1. CsGdF<sub>4</sub> (cesium gadolinium fluoride) [No. 63]: r2SCAN bulk modulus 27 GPa
2. PbZnF<sub>6</sub> (lead zinc fluoride) [No. 148]: r2SCAN+rVV10 bulk modulus 37 GPa
3. Sr<sub>3</sub>Ir<sub>5</sub>Te<sub>13</sub> (strontium iridium telluride) [No. 12]: r2SCAN formation energy -0.73 eV per atom
4. ZrSiS<sub>4</sub> [No. 12]: r2SCAN volume 24.3 Å³ per atom
5. ilmenite-type magnesium metagermanate [No. 148]: r2SCAN, averaged at 300 K, over all directions mean hole mass 3.39 mₑ
6. Th<sub>3</sub>Co<sub>11</sub>B<sub>4</sub> (thorium cobalt boride) [No. 191]: r2SCAN volume 12.2 Å³ per atom
7. Y5Ag2 [C2/c], (11-1) surface: r2SCAN work function 2.95 eV
8. Hf2SnO6 [P42/mnm]: HSE06 theoretical least direct gap 4.71 eV, theoretical band gap with spin-orbit coupling 4.72 eV, density 8.49 g/cm³, energy above competing phases 42 meV/atom
9. Li<sub>4</sub>V<sub>2</sub>O<sub>7</sub> (lithium vanadium oxide) [No. 19]: r2SCAN shear modulus 21 GPa, Young's modulus 56 GPa
10. NaTa<sub>7</sub>Nb<sub>2</sub>C<sub>9</sub> (sodium tantalum niobium carbide) [No. 123]: r2SCAN shear modulus 128 GPa, Young's modulus 319 GPa
11. Ir-Al compound Ir<sub>5</sub>Al<sub>8</sub> [No. 221], (111) face, slab: large: the study of adsorption in BEEF-vdW (on RPBE's structures) spread of the adsorption energy of F over BEEF-vdW's ensemble 0.23 eV
12. CrIr3 [P63/mmc]: r2SCAN magnetic moment 0.25 μB per atom
13. Y<sub>7</sub>Cu<sub>16</sub>AuO<sub>32</sub> (yttrium copper gold oxide) [No. 1]: HSE06 volume 11.0 Å³ per atom
14. Cu<sub>5</sub>Si<sub>2</sub>S<sub>7</sub> [No. 9]: r2SCAN volume 17.4 Å³ per atom; vs observed: volume = 17.54 Å³/atom (diffraction)
15. (0001)-oriented hexagonal ZnB6N6 surface [#189]: r2SCAN (remark: may be polar) surface energy 0.04 J/m²
16. Gd<sub>3</sub>Si<sub>6</sub>N<sub>11</sub> [No. 100]: r2SCAN+rVV10 (remark: the magnetic order is undecided) magnetic moment 0.35 μB per atom
17. Ti<sub>5</sub>Si<sub>3</sub>Te [No. 15]: r2SCAN formation energy -0.79 eV per atom
18. Si<sub>6</sub>C<sub>6</sub>H<sub>7</sub> [No. 8]: DD-r2SCANH theoretical band gap 5.40 eV
19. LiPN<sub>2</sub> [No. 122], (110) face: r2SCAN+rVV10 surface energy 2.27 J/m²
20. Ni2Ga3 [P-3m1]: the RPA on formation and cohesion (on r2SCAN's orbitals) formation energy by the RPA -0.36 eV per atom, cohesive energy by the RPA 3.70 eV per atom
21. NaTeO<sub>3</sub>F [No. 14]: HSE06 theoretical least direct gap 4.20 eV, theoretical band gap with spin-orbit coupling 4.20 eV
22. Sr<sub>2</sub>Ni<sub>2</sub>SiP [No. 36]: r2SCAN bulk modulus 74 GPa
23. Ba<sub>3</sub>Ir<sub>2</sub>O<sub>9</sub> (barium iridium oxide) [No. 164]: HSE06 magnetic moment 0.00 μB per atom
24. SrTaO3 [Pnma]: r2SCAN density 8.06 g/cm³, energy above competing phases 72 meV/atom, cohesive energy 6.78 eV/atom, states at Fermi level 0.24 per eV per atom